Computed values

| Crystal | Symmetry | System | Method | Remark | Result | measured |
|---|---|---|---|---|---|---|
| Mn2TeSe | R-3m | +4.5% shear strain between [11-20] and [0001] | PBEsol | - | maximum local spin moment 3.877 μ_B; ΔE vs. the undeformed cell 5.158 meV atom⁻¹; tangential stress 1.810 GPa | - |
| Ga4Al4NP7 | Cm | +2.4% shear strain between [001] and [010] | PBE | - | calculated band gap Eg 0.30 eV | - |
| HfO6PbSc2 | R-3, no. 148 | at 3 GPa | r2SCAN+SOC | - | hole effective mass (harmonic mean over directions) 2.294 mₑ | - |
| CuAu-I ordered As2GaIn | P-4m2, no. 115 | -0.8% biaxial strain in the (001) plane | LDA | - | V/N 24.7 Å³/atom | - |
| Ge3N8Si3 | R-3m, no. 166 | - | PBEsol | - | lattice constant a 5.653 Å; cell length c 13.84 Å; D_calc 5.387 g/cm^3; nearest-neighbor distance averaged over all atoms 1.837 Å; shortest bond length from N to its first coordination sphere 1.777 Å; longest N–neighbour distance in the first coordination sphere 1.985 Å | - |
| Pb2SbCl | P3m1 | - | PBEsol | - | calculated band gap Eg 0.30 eV | - |
| CuSe | P4/nmm, no. 129 | -1.5% uniaxial strain along [100] | PBE+D3(BJ) | - | V/N 17.9 Å³/atom | unstrained CuSe (P63/mmc): volume = 19.31 Å³/atom (diffraction) |
| MoS4Zr | P2/m, no. 10 | - | rVV10 | - | ΔEf -1.12 eV atom⁻¹ | - |
| FeKLaO6Ta | P4mm, no. 99 | - | r2SCAN+rVV10 | not the ground state | net magnetization 0.47 μB/atom | - |
| AsNb8P7 | C2, no. 5 | +1.5% biaxial strain in the (001) plane | PBE | - | V/N 16.6 Å³/atom | - |
| PtY2Zn | P4/mmm, no. 123 | +1% biaxial strain in the (001) plane, other dimensions held | SevenNet-l3i5 (machine-learned potential) | - | ΔE vs. the undeformed cell 2.552 meV atom⁻¹; avg. in-plane stress (+ = tension) 1.799 GPa | - |
| CNTa2 | P4/mmm, no. 123 | - | PET-OMAD-S (machine-learned potential) | - | lowest q = 0 optical phonon frequency ν_opt (minus sign if imaginary) -90.07 1/cm | - |
| NbSi2Ta | Immm, no. 71 | - | PBE | - | V/N 15.8 Å³/atom | - |
| NbO6Sr2Zr | P4/mmm, no. 123 | - | r²SCAN | - | DOS within ~0.2 eV of EF 0.220 states/eV per atom | - |
| Au3CuSn4 | C2/m, no. 12 | -3% biaxial strain in the (001) plane, other dimensions held | PET-OMAD-S (machine-learned potential) | - | ΔE vs. the undeformed cell 24.94 meV atom⁻¹; avg. in-plane stress (+ = tension) -6.757 GPa | - |
| 14H-CSi | - | +1.6% uniaxial strain along [1-100] | r²SCAN | - | lattice constant a 3.113 Å; cell length c 35.19 Å; D_calc 3.187 g/cm^3; nearest-neighbor distance averaged over all atoms 1.889 Å; shortest bond length from C to its first coordination sphere 1.888 Å; longest C–neighbour distance in the first coordination sphere 1.904 Å | unstrained CSi (P3m1): a = 3.08, c = 35.277 Å (diffraction); unstrained CSi (moissanite (hexagonal), P63mc): density = 3.2 g/cm³ |
| AgAlTe2 | I-42d | - | PW91 | - | calculated band gap Eg 1.01 eV | band gap = 2.27 eV |
| beta′-NbRu | - | - | MACE-MPA-0 (machine-learned potential) | - | V/N 16.0 Å³/atom | volume = 15.21 Å³/atom (diffraction) |
| Cd3SeTe2 | I-4m2 | -2.4% uniaxial strain along [100] | PET-OMAD-S (machine-learned potential) | - | ΔE vs. the undeformed cell 2.440 meV atom⁻¹; tension-positive uniaxial stress -1.010 GPa | - |
| Al2AsSb | P4/mmm, no. 123 | at 2 GPa | LDA | - | lowest q = 0 optical phonon frequency ν_opt (minus sign if imaginary) -46.91 1/cm | - |
| Al2SSe3Tl2 | P3m1, no. 156 | -2.4% uniaxial strain along [1-100] | PBE+D3(BJ) | doubtful | electron effective mass 0.11 mₑ | - |
| MgZnO2 | P3m1 | - | HSE06@PBE | - | calculated band gap Eg 3.40 eV | MgZnO2 (alloy, P63mc): band gap = 4.5 eV (film) |
| C2MnNb | Amm2, no. 38 | - | PET-OMat-S (machine-learned potential) | - | lowest q = 0 optical phonon frequency ν_opt (minus sign if imaginary) 32.66 1/cm | - |
| AlAsInSb | P3m1, no. 156 | - | PBE | - | ΔEf -0.22 eV atom⁻¹ | - |
| BaGe | Cmcm, no. 63 | - | PBEsol | - | longest Ge–neighbour distance in the first coordination sphere 2.621 Å | - |
| La2TiO5 | Pnma | +1% biaxial strain in the (001) plane | PBEsol | - | electron effective mass 2.12 mₑ | - |
| BaBi4In4Sr | P-3m1, no. 164 | - | PET-OMat-S (machine-learned potential) | - | ΔEf -0.34 eV atom⁻¹ | - |
| GaIn5Se6 | - | two-dimensional structure | GLLB-SC | - | electron effective mass 0.20 mₑ | - |
| LaCrO3 | Pm-3m | - | r²SCAN | not the ground state | maximum local spin moment 2.734 μ_B | LaCrO3 (orthorhombic perovskite, Pnma): ordered moment = 2.5 μB (for Cr, neutron diffraction) |
| CdMgO4Sn2 | Pm, no. 6 | at 4 GPa | PBE+D3(BJ) | - | lattice constant a 4.947 Å; cell length b 3.410 Å; cell length c 7.417 Å; D_calc 5.902 g/cm^3; nearest-neighbor distance averaged over all atoms 2.067 Å; shortest bond length from Cd to its first coordination sphere 2.187 Å | - |
| GeSi7 | R3m, no. 160 | - | PBEsol | - | lattice constant a 3.861 Å; cell length c 37.79 Å; D_calc 2.749 g/cm^3; nearest-neighbor distance averaged over all atoms 2.355 Å; shortest bond length from Si to its first coordination sphere 2.346 Å; longest Si–neighbour distance in the first coordination sphere 2.399 Å | - |
| LaLuO3 | C2/m, no. 12 | +2% uniaxial strain along [100] | r²SCAN | doubtful | hole effective mass (harmonic mean over directions) 2.108 mₑ | - |